Computed values

rock-salt ZrN (Fm-3m); DFT-PBEsol; C44 126.2 GPa; VRH Poisson's ratio 0.247; polycrystalline P-wave velocity 8.125 km/s; isotropic aggregate V_S 4.708 km/s; θ_D^el 684.7 K [experiment: C44 = 138 GPa (rock salt), Poisson's ratio = 0.22 (sound velocity), Debye temperature = 515 K (calorimetric, heat capacity)]
SnSi5C6 (P3m1); GFN1-xTB (tight binding) (remark: without LO-TO splitting); highest Γ-point phonon frequency 880 cm^-1